Relaxed structures from a DFT study of interstitial Mn in CdS (P63mc)

They can include metastable forms and reference structures, such as a clean host or a free molecule. Learned potentials proposed many of the starting structures, and made any amorphous part.

A periodic cell (Cd24MnS24, charge +3, atomic moments summing to 3.9 μB), relaxed in r2SCAN+rVV10:
49
Lattice="8.2872 0 -6.7361 -4.1436 7.1769 -6.7361 4.1436 7.1769 6.7361" pbc="T T T"
Mn 4.272 7.247 -12.261
S 1.963 8.373 -7.555
S 4.217 4.718 -7.529
S 6.185 8.444 -7.54
Cd 8.159 2.756 -6.908
Cd 2.218 6.017 -6.715
Cd 6.181 6.075 -6.698
Cd -0.156 9.506 -6.691
Cd 4.044 9.53 -6.734
Cd 8.283 9.59 -6.699
S 8.298 2.273 -4.312
S -2.158 6.074 -4.334
S 6.476 13.277 -4.344
S 6.213 5.927 -4.191
S 2.128 6.095 -4.203
S 8.317 9.508 -4.172
S 0.077 9.6 -4.175
S 4.257 9.612 -4.221
S 4.035 2.4 -4.122
Cd 0.065 4.897 -3.467
Cd 4.316 12.012 -3.482
Cd 8.324 4.773 -3.444
Cd 1.976 1.196 -3.261
Cd 6.119 1.287 -3.313
Cd 4.12 4.802 -3.313
Cd 6.25 8.312 -3.339
Cd 10.376 8.341 -3.293
Cd -1.939 8.456 -3.282
Cd 2.188 8.481 -3.323
Cd 8.365 11.836 -3.286
Cd 0.104 11.975 -3.334
S 8.149 4.708 -0.916
S 0.005 5.056 -0.932
S 4.406 11.88 -0.94
S 4.069 4.725 -0.788
S 6.233 8.299 -0.806
S 2.103 8.468 -0.801
S 0.033 12.018 -0.767
S 1.836 1.095 -0.659
S 10.395 8.343 -0.725
Cd 10.186 5.836 -0.174
Cd 2.344 12.929 -0.21
Cd 6.128 5.925 0.049
Cd 2.131 6.098 0.051
Cd 4.226 9.534 0.064
Cd 8.259 9.506 0.085
S 2.136 5.96 2.583
S 6.321 6.009 2.589
S 4.108 9.644 2.598

A periodic cell (Cd24MnS24, charge +1, atomic moments summing to 3.8 μB), relaxed in r2SCAN+rVV10:
49
Lattice="8.2872 0 -6.7361 -4.1436 7.1769 -6.7361 4.1436 7.1769 6.7361" pbc="T T T"
Mn 4.188 7.205 -11.309
S 2.057 8.381 -7.451
S 4.116 4.768 -7.45
S 6.229 8.355 -7.442
Cd 6.213 5.946 -6.688
Cd 2.035 5.975 -6.687
Cd 4.147 9.569 -6.693
S 8.293 2.343 -4.195
S 4.129 2.427 -4.206
S -2.105 6.011 -4.214
S 2.051 6.015 -4.164
S 6.224 5.952 -4.165
S 8.296 9.549 -4.198
S 0.039 9.584 -4.204
S 4.193 9.596 -4.169
S 6.296 13.206 -4.211
Cd 4.121 4.808 -3.353
Cd 6.238 8.346 -3.357
Cd 2.115 8.412 -3.354
Cd 4.128 11.969 -3.353
Cd 0.05 4.749 -3.339
Cd 8.318 4.841 -3.339
Cd 6.081 1.286 -3.19
Cd -1.913 8.458 -3.174
Cd 8.308 11.814 -3.187
S 2.081 1.212 -0.897
S 10.322 8.362 -0.893
S 0 11.927 -0.896
S -0.034 4.754 -0.826
S 4.134 4.783 -0.828
S 8.298 4.757 -0.827
S 2.065 8.359 -0.83
S 6.202 8.363 -0.831
S 4.135 11.979 -0.837
Cd -0.021 2.34 -0.068
Cd 10.379 5.972 -0.078
Cd 2.039 13.176 -0.083
Cd 4.096 2.408 0.007
Cd 2.049 5.963 -0.038
Cd 6.214 5.968 -0.04
Cd 8.278 9.517 0.005
Cd 0.033 9.584 0.014
Cd 4.134 9.57 -0.044
S 2.09 5.947 2.498
S 6.265 6.01 2.496
S 4.12 9.589 2.494
Cd 4.197 4.811 3.311
Cd 2.086 8.339 3.316
Cd 6.195 8.401 3.312

A periodic cell (Cd24MnS24, charge +2, atomic moments summing to 4.6 μB), relaxed in r2SCAN+rVV10 with forces of up to 0.19 eV/Å left:
49
Lattice="8.2872 0 -6.7361 -4.1436 7.1769 -6.7361 4.1436 7.1769 6.7361" pbc="T T T"
Mn 4.285 7.259 -12.071
S 4.174 4.739 -7.524
S 1.994 8.377 -7.536
S 6.202 8.417 -7.523
Cd 2.153 6.005 -6.71
Cd 6.172 6.032 -6.712
Cd 4.084 9.531 -6.723
S 8.308 2.297 -4.281
S -2.135 6.064 -4.287
S 6.431 13.276 -4.323
S 6.217 5.946 -4.197
S 2.101 6.062 -4.197
S 8.317 9.531 -4.19
S 0.082 9.62 -4.185
S 4.233 9.6 -4.212
S 4.07 2.416 -4.148
Cd 4.247 11.987 -3.461
Cd 0.071 4.831 -3.429
Cd 8.312 4.821 -3.419
Cd 6.25 8.335 -3.355
Cd 0.094 12.002 -3.355
Cd 2.022 1.215 -3.272
Cd 6.113 1.288 -3.287
Cd 4.129 4.813 -3.332
Cd 2.162 8.442 -3.339
Cd -1.911 8.474 -3.257
Cd 8.336 11.841 -3.273
S 8.182 4.71 -0.898
S -0.004 4.992 -0.907
S 4.345 11.886 -0.927
S 4.105 4.742 -0.806
S 6.234 8.323 -0.828
S 2.086 8.426 -0.815
S 10.376 8.357 -0.777
S 0.023 12.006 -0.792
S 1.905 1.117 -0.682
Cd -0.096 2.668 -0.169
Cd 10.219 5.884 -0.179
Cd 2.289 12.967 -0.178
Cd 4.037 2.362 0.031
Cd 6.159 5.953 0.022
Cd 2.122 6.05 0.023
Cd 4.193 9.519 0.022
Cd 0.012 9.587 0.021
Cd 8.257 9.52 0.057
S 2.126 5.963 2.561
S 6.309 6.031 2.565
S 4.133 9.611 2.566
Cd 2.095 8.357 3.394

A periodic cell (Cd24MnS24, charge +2, atomic moments summing to 4.6 μB), relaxed in r2SCAN+rVV10 with forces of up to 0.17 eV/Å left:
49
Lattice="8.2872 0 -6.7361 -4.1436 7.1769 -6.7361 4.1436 7.1769 6.7361" pbc="T T T"
Cd 2.087 8.319 -10.057
Cd 6.224 8.322 -10.011
S 3.95 4.675 -7.638
S 2.105 8.332 -7.528
S 6.286 8.311 -7.442
Cd 5.965 5.824 -6.897
Cd 8.308 2.458 -6.678
Cd 1.972 5.968 -6.672
Cd -2.058 6.066 -6.67
Cd 0.041 9.502 -6.677
Cd 4.162 9.516 -6.683
Mn 8.309 7.203 -5.373
S 6.356 6.066 -4.289
S 8.274 9.436 -4.28
S 4.214 2.409 -4.186
S 4.05 9.614 -4.154
S 6.185 13.118 -4.181
S 8.311 2.328 -4.15
S -2.062 5.936 -4.131
S 2.124 6.037 -4.132
S -0.056 9.611 -4.133
Cd 4.21 4.804 -3.443
Cd 8.261 11.921 -3.437
Cd 2.131 1.26 -3.321
Cd 8.288 4.639 -3.254
Cd 0.06 4.842 -3.271
Cd 2.005 8.419 -3.267
Cd 6.054 8.472 -3.257
Cd 4.079 12.009 -3.321
S 4.334 4.687 -0.908
S -0.028 12.188 -0.901
S 2.07 1.262 -0.791
S 8.327 4.744 -0.773
S 6.131 8.357 -0.781
S 10.359 8.454 -0.774
S 4.066 11.948 -0.792
S 0.007 4.898 -0.703
S 1.951 8.334 -0.692
Cd 2.33 5.848 -0.168
Cd -0.042 9.868 -0.174
Cd 6.287 5.981 0.045
Cd 10.306 6.069 0.045
Cd 8.22 9.508 0.04
Cd 4.062 9.575 0.058
S 1.953 6.076 2.456
S 6.182 6.061 2.555
S 4.206 9.649 2.585
Cd 4.112 4.856 3.299
Cd 2.217 8.474 3.484

A periodic cell (Cd24MnS24, charge +2, atomic moments summing to 4.6 μB), relaxed in r2SCAN+rVV10 with forces of up to 0.18 eV/Å left:
49
Lattice="8.2872 0 -6.7361 -4.1436 7.1769 -6.7361 4.1436 7.1769 6.7361" pbc="T T T"
Cd 4.153 4.748 -10.042
Cd 2.088 8.256 -9.989
Cd 6.134 8.386 -10.049
S 4.114 4.782 -7.47
S 6.075 8.29 -7.476
S 2.222 8.196 -7.398
Cd 4.134 9.883 -6.955
Cd 1.788 5.66 -6.921
Cd 6.404 5.803 -6.919
Cd 4.162 2.348 -6.659
Cd 0.072 9.415 -6.683
Cd 8.199 9.484 -6.698
Mn 4.046 7.181 -5.533
S 2.165 6.028 -4.324
S 6 6.058 -4.33
S 4.105 9.407 -4.333
S -0.084 9.562 -4.16
S 8.312 9.557 -4.17
S 4.167 2.267 -4.13
S 8.202 2.412 -4.135
S -2.087 5.988 -4.145
S 6.177 13.061 -4.138
Cd 0.006 4.772 -3.455
Cd 8.177 4.852 -3.479
Cd 4.047 11.889 -3.472
Cd 4.092 4.617 -3.304
Cd 1.937 8.424 -3.269
Cd 6.278 8.43 -3.283
S 0.132 4.653 -0.919
S 8.208 5.02 -0.933
S 3.877 11.787 -0.932
S 2.113 1.112 -0.783
S 4.169 4.64 -0.81
S 1.98 8.261 -0.792
S 6.187 8.412 -0.795
S 10.374 8.39 -0.804
S -0.123 11.873 -0.791
Cd 2.138 5.872 0.026
Cd 6.087 6.033 0.035
Cd 4.044 9.445 0.036
Cd 0.049 2.294 0.06
Cd 10.342 6.026 0.056
Cd 1.912 13.097 0.051
S 6.116 5.924 2.545
S 2.002 6 2.533
S 4.184 9.55 2.545
Cd 4.032 4.777 3.419
Cd 6.205 8.3 3.423
Cd 2.105 8.378 3.4

A periodic cell (Cd24MnS24, charge +1, atomic moments summing to 3.8 μB), relaxed in r2SCAN+rVV10 with forces of up to 0.10 eV/Å left:
49
Lattice="8.2872 0 -6.7361 -4.1436 7.1769 -6.7361 4.1436 7.1769 6.7361" pbc="T T T"
Cd 4.22 5.004 -10.071
Cd 2.055 8.313 -10.102
Cd 6.185 8.47 -10.032
S 4.066 4.741 -7.568
S 2.007 8.317 -7.563
S 6.214 8.358 -7.479
Cd 8.219 2.344 -6.714
Cd 1.984 5.925 -6.738
Cd 6.127 5.938 -6.704
Cd -0.062 9.52 -6.73
Cd 4.075 9.494 -6.743
Cd 6.148 13.107 -6.717
S 9.016 9.983 -4.501
S 4.151 2.297 -4.282
S 8.234 2.393 -4.176
S 2.044 5.932 -4.206
S -1.991 6.127 -4.184
S 4.113 9.465 -4.169
S -0.052 9.624 -4.2
S 6.176 13.085 -4.181
S 6.102 5.971 -4.134
Cd 7.031 8.879 -3.81
Cd 4.044 4.618 -3.378
Cd 1.926 8.329 -3.431
Cd -0.041 4.764 -3.336
Cd 8.22 4.766 -3.313
Cd 4.112 11.888 -3.316
Mn 5.017 7.676 -2.934
S 2.1 8.274 -0.902
S 6.092 8.275 -0.901
S -0.055 12.017 -0.89
S 2.011 1.171 -0.812
S -0.105 4.738 -0.8
S 4.077 4.733 -0.842
S 8.227 4.718 -0.789
S 10.292 8.316 -0.834
S 4.061 11.897 -0.802
Cd 0.067 9.6 -0.232
Cd 8.208 9.506 -0.073
Cd 1.988 5.904 -0.013
Cd 6.153 5.899 0.03
Cd 2.015 13.142 0.028
Cd 4.083 9.53 0.071
S 6.228 5.929 2.54
S 1.975 5.973 2.523
S 4.295 9.558 2.57
Cd 4.097 4.844 3.322
Cd 2.283 8.302 3.403
Cd 6.293 8.293 3.411

A periodic cell (Cd24MnS24, charge +2, atomic moments summing to 4.6 μB), relaxed in r2SCAN+rVV10 with forces of up to 0.15 eV/Å left:
49
Lattice="8.2872 0 -6.7361 -4.1436 7.1769 -6.7361 4.1436 7.1769 6.7361" pbc="T T T"
Mn 4.187 7.213 -12.204
S 4.217 4.731 -7.535
S 2.002 8.349 -7.538
S 6.233 8.456 -7.536
Cd 2.186 5.975 -6.709
Cd 6.183 6.072 -6.709
Cd 4.091 9.497 -6.715
S 8.307 2.273 -4.316
S -2.167 6.078 -4.32
S 6.392 13.252 -4.322
S 4.075 2.431 -4.163
S 6.197 5.937 -4.2
S 2.064 6.064 -4.202
S 8.325 9.496 -4.169
S 4.239 9.591 -4.206
S 0.09 9.65 -4.172
Cd 8.277 4.743 -3.461
Cd -0.015 4.864 -3.476
Cd 4.255 11.993 -3.476
Cd 2.026 1.242 -3.277
Cd 6.101 1.3 -3.282
Cd 4.094 4.826 -3.332
Cd 6.242 8.315 -3.332
Cd 10.38 8.321 -3.285
Cd 2.159 8.444 -3.338
Cd -1.901 8.473 -3.279
Cd 8.324 11.811 -3.281
Cd 0.086 12.02 -3.291
S 8.102 4.664 -0.926
S -0.002 5.044 -0.939
S 4.38 11.856 -0.938
S 4.082 4.761 -0.803
S 6.275 8.325 -0.804
S 2.098 8.451 -0.808
S 1.951 1.146 -0.702
S 10.467 8.309 -0.711
S 0.03 12.078 -0.72
Cd -0.02 2.736 -0.201
Cd 10.116 5.809 -0.195
Cd 2.374 13.004 -0.205
Cd 4.069 2.379 0.036
Cd 8.335 9.507 0.043
Cd 0.038 9.636 0.037
Cd 6.131 5.96 0.052
Cd 2.114 6.079 0.051
Cd 4.217 9.505 0.052
S 2.102 5.936 2.592
S 6.296 6.037 2.591
S 4.105 9.611 2.592

A periodic cell (Cd24MnS24, charge +2, atomic moments summing to 4.6 μB), relaxed in r2SCAN+rVV10 with forces of up to 0.22 eV/Å left:
49
Lattice="8.2872 0 -6.7361 -4.1436 7.1769 -6.7361 4.1436 7.1769 6.7361" pbc="T T T"
Cd 6.044 8.42 -10.012
S 4.252 4.666 -7.659
S 1.959 8.317 -7.522
S 6.104 8.32 -7.531
Cd 2.248 5.86 -6.928
Cd 8.255 2.309 -6.718
Cd 6.224 5.937 -6.72
Cd 4.043 9.548 -6.703
Cd 8.201 9.453 -6.718
Mn -0.079 7.093 -5.342
S -2.001 6.012 -4.306
S 1.911 6.026 -4.312
S -0.05 9.378 -4.319
S 4.05 2.376 -4.188
S 8.188 2.396 -4.192
S 6.139 6.01 -4.208
S 8.306 9.525 -4.208
S 4.151 9.6 -4.176
S 6.212 13.159 -4.184
Cd 6.134 1.197 -3.353
Cd 4.105 4.773 -3.446
Cd 8.185 4.787 -3.352
Cd 8.258 11.904 -3.45
Cd -0.034 4.614 -3.276
Cd 10.338 8.282 -3.347
Cd 2.152 8.416 -3.294
Cd 6.215 8.388 -3.347
Cd 4.145 11.976 -3.319
S 4.067 4.914 -0.919
S -0.219 11.8 -0.923
S 2.079 1.101 -0.768
S -0.018 4.712 -0.797
S 8.177 4.738 -0.827
S 10.342 8.3 -0.822
S 2.036 8.384 -0.81
S 6.159 8.385 -0.822
S 4.099 12.033 -0.739
Cd 4.082 2.574 -0.191
Cd 1.79 12.984 -0.206
Cd 10.229 5.928 0.012
Cd 1.986 6.002 0.017
Cd 6.172 6.007 0.012
Cd 8.272 9.473 0.006
Cd 4.111 9.585 0.022
S 2 5.903 2.529
S 4.114 9.481 2.55
S 6.172 5.893 2.555
Cd 4.074 4.721 3.283
Cd 6.172 8.284 3.394

A periodic cell (Cd24MnS24, charge +1, atomic moments summing to 3.8 μB), relaxed in r2SCAN+rVV10:
49
Lattice="8.2872 0 -6.7361 -4.1436 7.1769 -6.7361 4.1436 7.1769 6.7361" pbc="T T T"
Cd 6.152 8.375 -10.153
S 4.118 4.748 -7.655
S 2.009 8.354 -7.637
S 6.162 8.365 -7.618
Cd 6.201 5.94 -6.885
Cd 4.069 9.58 -6.866
Cd 2.084 5.972 -6.808
Cd -0.046 9.52 -6.76
Cd 4.178 2.416 -6.717
Cd 8.197 9.559 -6.733
Mn 4.372 7.319 -4.582
S 6.18 5.906 -4.301
S 4.052 9.587 -4.277
S 6.246 13.125 -4.253
S 4.119 2.328 -4.201
S 8.245 2.416 -4.25
S -2.011 5.991 -4.244
S 2.235 6.083 -4.221
S -0.088 9.604 -4.234
S 8.27 9.551 -4.203
Cd 6.216 1.158 -3.429
Cd 0.064 4.831 -3.405
Cd 8.358 4.771 -3.386
Cd 8.348 11.962 -3.449
Cd 1.906 8.504 -3.257
Cd 4.186 12.036 -3.343
Cd 4.181 4.608 -3.241
Cd 6.324 8.443 -3.116
S 2.031 1.174 -0.859
S 0.025 4.794 -0.885
S 8.252 4.804 -0.876
S 4.115 4.767 -0.763
S 2.024 8.395 -0.771
S 10.344 8.372 -0.845
S -0.022 11.939 -0.836
S 4.144 11.945 -0.831
S 6.218 8.369 -0.654
Cd -0.017 2.4 -0.051
Cd 6.196 5.94 0.037
Cd 2.049 5.995 0.011
Cd 10.341 5.978 -0.05
Cd 4.106 9.574 0.023
Cd 2.05 13.142 -0.044
S 2.066 6.04 2.536
S 4.165 9.619 2.546
S 6.214 5.931 2.561
Cd 6.182 8.326 3.349
Cd 4.107 4.801 3.373
Cd 2.093 8.434 3.368

A periodic cell (Cd24MnS24, charge +1, atomic moments summing to 3.8 μB), relaxed in r2SCAN+rVV10:
49
Lattice="8.2872 0 -6.7361 -4.1436 7.1769 -6.7361 4.1436 7.1769 6.7361" pbc="T T T"
Cd 4.222 4.794 -10.157
Cd 6.095 8.403 -10.088
Cd 1.997 8.361 -9.986
S 4.233 4.702 -7.618
S 6.132 8.359 -7.573
S 1.889 8.286 -7.381
Cd 2.079 5.71 -6.961
Cd 8.181 2.344 -6.693
Cd 6.213 5.989 -6.714
Cd 4.041 9.501 -6.713
Cd 8.176 9.55 -6.705
Cd 6.169 13.111 -6.702
Mn 0.858 7.685 -4.96
S 2.023 5.802 -4.367
S -0.177 9.636 -4.338
S 4.116 2.387 -4.156
S 8.166 2.384 -4.155
S -1.99 6.027 -4.222
S 6.243 6.025 -4.19
S 4.261 9.594 -4.193
S 8.318 9.579 -4.189
S 6.272 13.189 -4.159
Cd 4.202 4.8 -3.437
Cd 10.332 8.316 -3.358
Cd 4.182 11.989 -3.442
Cd -0.025 4.707 -3.296
Cd 8.26 4.762 -3.319
Cd 6.292 8.397 -3.304
Cd 2.325 8.531 -3.022
S 1.934 1.144 -0.866
S 4.091 4.894 -0.918
S 4.045 11.883 -0.914
S -0.032 4.74 -0.788
S 8.245 4.718 -0.79
S 10.306 8.3 -0.827
S 6.193 8.367 -0.785
S -0.045 11.922 -0.812
S 2.042 8.373 -0.603
Cd 3.885 2.541 -0.191
Cd 6.2 5.966 -0.011
Cd 8.287 9.511 0.04
Cd 2.037 13.12 -0.018
Cd 2.007 5.936 0.06
Cd 4.161 9.571 0.091
S 6.214 5.952 2.516
S 2.049 5.922 2.578
S 4.108 9.531 2.593
Cd 6.184 8.339 3.341
Cd 4.157 4.84 3.415

A periodic cell (Cd24MnS24, charge +2, atomic moments summing to 4.6 μB), relaxed in r2SCAN+rVV10 with forces of up to 0.11 eV/Å left:
49
Lattice="8.2872 0 -6.7361 -4.1436 7.1769 -6.7361 4.1436 7.1769 6.7361" pbc="T T T"
Mn 4.161 7.187 -12.33
S 4.21 4.723 -7.512
S 1.98 8.332 -7.515
S 6.221 8.452 -7.515
Cd 4.194 2.32 -6.661
Cd 2.181 5.962 -6.674
Cd 6.166 6.074 -6.673
Cd -0.092 9.543 -6.66
Cd 4.07 9.47 -6.68
Cd 8.308 9.638 -6.665
S 8.287 2.234 -4.31
S -2.203 6.077 -4.309
S 6.381 13.243 -4.313
S 6.186 5.929 -4.167
S 2.051 6.052 -4.167
S 4.223 9.575 -4.175
S 4.076 2.413 -4.131
S 8.319 9.503 -4.135
S 0.06 9.629 -4.132
Cd 8.261 4.699 -3.456
Cd -0.048 4.867 -3.458
Cd 4.259 11.988 -3.465
Cd 6.108 1.272 -3.262
Cd 4.084 4.809 -3.302
Cd 6.241 8.312 -3.304
Cd 10.37 8.309 -3.259
Cd -1.948 8.447 -3.262
Cd 2.138 8.434 -3.301
Cd 8.303 11.832 -3.261
Cd 0.068 12.002 -3.262
Cd 2.02 1.233 -3.25
S 8.068 4.633 -0.914
S -0.019 5.048 -0.915
S 4.381 11.84 -0.92
S 4.064 4.745 -0.771
S 6.276 8.313 -0.773
S 2.084 8.45 -0.77
S 1.926 1.128 -0.666
S 10.468 8.283 -0.676
S 0.015 12.092 -0.678
Cd -0.037 2.743 -0.184
Cd 10.071 5.777 -0.179
Cd 2.385 12.988 -0.18
Cd 6.111 5.947 0.083
Cd 2.103 6.076 0.081
Cd 4.216 9.489 0.082
S 2.083 5.921 2.624
S 6.279 6.022 2.625
S 4.097 9.604 2.626

A periodic cell (Cd48MnS48, charge +1, atomic moments summing to 3.8 μB), relaxed in r2SCAN+rVV10:
97
Lattice="0 0 13.4722 12.4308 7.1769 0 0 14.3539 0" pbc="T T T"
Mn 0.026 0.016 2.13
S 0.004 2.338 2.525
S 4.197 2.423 2.522
S 2.093 5.947 2.533
S 6.255 6.011 2.532
S 0.008 9.515 2.522
S 4.113 9.584 2.532
S 8.242 9.603 2.52
S 10.358 13.124 2.533
S 2.029 13.19 2.52
S 6.198 13.192 2.533
S 8.335 16.762 2.532
S 10.432 20.375 2.524
Cd 0.01 4.832 3.384
Cd 4.194 4.813 3.379
Cd 2.081 8.331 3.381
Cd 6.181 8.397 3.38
Cd 4.189 11.946 3.382
Cd 8.257 11.991 3.381
Cd 10.366 15.508 3.381
Cd 6.265 15.579 3.379
Cd 8.273 19.128 3.377
Cd 10.207 8.473 3.537
Cd 0.015 11.783 3.539
Cd 2.239 15.645 3.551
S 0.004 4.779 5.899
S 4.16 4.795 5.905
S 8.3 4.791 5.894
S 2.077 8.36 5.906
S 6.207 8.381 5.905
S 4.142 11.967 5.897
S 8.28 11.971 5.906
S 10.363 15.537 5.906
S 6.233 15.559 5.904
S 2.097 1.21 6.023
S 10.342 8.387 6.012
S 0.006 11.94 6.014
Cd 2.084 5.972 6.746
Cd 6.228 5.993 6.742
Cd 4.135 9.57 6.744
Cd 10.356 13.149 6.746
Cd 6.215 13.172 6.743
Cd 8.305 16.749 6.742
Cd 0.002 2.419 6.783
Cd 4.206 2.429 6.776
Cd 10.344 5.971 6.781
Cd 0.004 9.507 6.775
Cd 8.236 9.602 6.775
Cd 2.099 13.146 6.786
S 0 2.399 9.305
S 2.077 5.97 9.274
S 6.226 5.986 9.271
S 0.004 9.535 9.293
S 4.137 9.571 9.272
S 8.261 9.585 9.292
S 10.36 13.148 9.274
S 2.083 13.152 9.307
S 6.213 13.164 9.272
S 8.3 16.747 9.271
S 4.178 16.764 9.292
S 10.354 20.328 9.303
Cd 2.097 1.211 10.058
Cd 0.003 4.798 10.116
Cd 4.155 4.8 10.109
Cd 2.084 8.357 10.109
Cd 6.201 8.371 10.107
Cd 10.338 8.383 10.064
Cd 0.002 11.934 10.064
Cd 4.162 11.953 10.114
Cd 8.282 11.976 10.109
Cd 6.236 15.548 10.109
Cd 10.354 15.535 10.108
Cd 8.276 19.129 10.113
S 2.106 1.216 12.604
S 4.158 4.793 12.645
S 2.071 8.35 12.644
S 6.197 8.379 12.642
S 10.321 8.384 12.609
S -0.001 11.922 12.61
S 8.272 11.969 12.644
S 10.359 15.529 12.643
S 6.231 15.555 12.644
S 4.146 11.957 12.653
S 12.429 11.957 12.655
S 8.282 19.132 12.653
Cd 4.164 2.403 13.446
Cd 0.001 9.542 13.447
Cd 12.426 9.546 13.368
Cd 8.263 9.579 13.445
Cd 2.061 13.165 13.362
Cd 10.367 20.333 13.369
Cd 2.079 5.964 13.464
Cd 6.219 5.993 13.464
Cd 4.127 9.563 13.463
Cd 10.35 13.143 13.464
Cd 6.211 13.168 13.464
Cd 8.301 16.737 13.464

A periodic cell (Cd48MnS48, charge +2, atomic moments summing to 4.6 μB), relaxed in r2SCAN+rVV10:
97
Lattice="0 0 13.4722 12.4308 7.1769 0 0 14.3539 0" pbc="T T T"
Mn 0.071 14.376 1.3
S 0.024 2.25 2.432
S 1.974 13.229 2.435
S 10.533 20.424 2.425
S 2.12 5.938 2.503
S 6.277 6.013 2.495
S 0.016 9.531 2.485
S 4.118 9.593 2.495
S 8.274 9.587 2.483
S 10.378 13.105 2.494
S 6.211 13.203 2.503
S 4.191 16.764 2.497
S 8.352 16.765 2.496
Cd 0.036 4.794 3.334
Cd 2.076 8.334 3.341
Cd 6.199 8.414 3.338
Cd 4.182 11.967 3.337
Cd 8.264 11.97 3.34
Cd 10.392 15.497 3.338
Cd 8.328 19.15 3.314
Cd 4.227 4.793 3.359
Cd 6.27 15.601 3.359
Cd 10.268 8.45 3.464
Cd 0.029 11.827 3.466
Cd 2.208 15.617 3.484
S 8.344 19.161 5.837
S 0.02 4.747 5.853
S 4.171 4.76 5.881
S 2.07 8.375 5.865
S 6.236 8.382 5.863
S 8.294 11.947 5.864
S 4.13 11.983 5.855
S 10.384 15.55 5.863
S 6.214 15.57 5.881
S 10.373 8.378 5.951
S 0.02 11.958 5.951
S 2.078 15.543 5.965
Cd 2.097 5.978 6.665
Cd 6.242 5.981 6.662
Cd 4.152 9.569 6.663
Cd 6.232 13.166 6.669
Cd 10.371 13.151 6.66
Cd 8.307 16.753 6.662
Cd 0.01 2.399 6.794
Cd 0.01 9.547 6.755
Cd 8.28 9.578 6.754
Cd 2.092 13.149 6.798
Cd 4.16 16.747 6.787
Cd 10.378 20.335 6.774
S 2.108 5.991 9.201
S 6.218 5.972 9.2
S 4.161 9.548 9.2
S 6.249 13.164 9.204
S 10.36 13.164 9.198
S 8.29 16.734 9.2
S 0.012 2.399 9.33
S 0.008 9.575 9.287
S 8.307 9.559 9.287
S 2.09 13.143 9.333
S 4.118 16.719 9.317
S 10.375 20.334 9.31
Cd 0.02 4.846 9.991
Cd 4.16 4.786 10.05
Cd 6.217 8.352 10.044
Cd 4.211 11.929 9.995
Cd 10.351 15.542 10.043
Cd 8.269 19.115 10.002
Cd 2.097 8.366 10.05
Cd 10.366 8.374 10.124
Cd 0.006 11.949 10.13
Cd 8.304 11.971 10.053
Cd 6.234 15.544 10.051
Cd 2.058 15.527 10.162
S 0.019 4.979 12.541
S 4.333 11.862 12.543
S 8.156 19.053 12.549
S 4.102 4.733 12.594
S 6.256 8.321 12.587
S 2.076 8.422 12.592
S 8.345 11.929 12.593
S 6.156 15.522 12.594
S 10.339 15.598 12.586
S 10.438 8.326 12.702
S 0.007 12.042 12.708
S 1.934 15.459 12.76
Cd 12.394 9.852 13.295
Cd 2.311 12.968 13.297
Cd 10.157 20.212 13.311
Cd 6.141 5.949 13.44
Cd 2.132 6.051 13.448
Cd 4.193 9.494 13.437
Cd 8.304 9.539 13.42
Cd 6.319 13.157 13.448
Cd 10.335 13.227 13.437
Cd 4.079 16.7 13.437
Cd 8.226 16.683 13.44
Cd 12.418 16.761 13.422

A periodic cell (Cd24MnS24, charge +1, atomic moments summing to 3.8 μB), relaxed in r2SCAN+rVV10 with forces of up to 0.17 eV/Å left:
49
Lattice="8.2872 0 -6.7361 -4.1436 7.1769 -6.7361 4.1436 7.1769 6.7361" pbc="T T T"
Cd 4.225 4.791 -10.074
Cd 2.09 8.353 -10.132
S 4.151 4.744 -7.56
S 2.074 8.327 -7.584
S 6.153 8.298 -7.587
Cd 8.102 9.722 -6.996
Cd 4.064 2.405 -6.655
Cd 6.236 5.915 -6.746
Cd 2.087 5.958 -6.737
Cd 0.029 9.51 -6.744
Cd 4.107 9.539 -6.741
Cd 6.216 13.055 -6.599
S 8.22 9.642 -4.404
S -2.042 5.964 -4.248
S 2.115 5.969 -4.189
S 6.28 5.987 -4.226
S 0.008 9.558 -4.198
S 4.122 9.569 -4.196
S 4.15 2.397 -4.137
S 8.336 2.412 -4.063
S 6.255 13.101 -4.094
Cd 0.027 4.71 -3.526
Cd 6.221 8.389 -3.456
Cd 2.072 1.229 -3.364
Cd 4.212 4.794 -3.399
Cd -2.04 8.324 -3.373
Cd 2.069 8.357 -3.394
Cd 8.313 4.806 -3.311
Cd 4.149 11.948 -3.34
Cd 10.565 8.435 -2.668
S -0.063 4.691 -0.975
S -0.023 12.082 -0.98
S 4.256 4.723 -0.868
S 6.258 8.347 -0.919
S 2.073 1.202 -0.832
S 8.321 4.768 -0.798
S 2.012 8.334 -0.772
S 4.14 11.946 -0.81
Cd 2.08 5.739 -0.278
S 10.417 8.385 -0.274
Cd 4.202 9.539 -0.102
Cd 6.262 5.995 0.002
Cd 2.067 13.156 -0.035
Cd 0.156 2.463 0.181
Mn 1.484 8.03 1.677
S 2.068 5.865 2.329
S 6.281 6.02 2.522
S 4.114 9.479 2.457
Cd 4.214 4.803 3.221
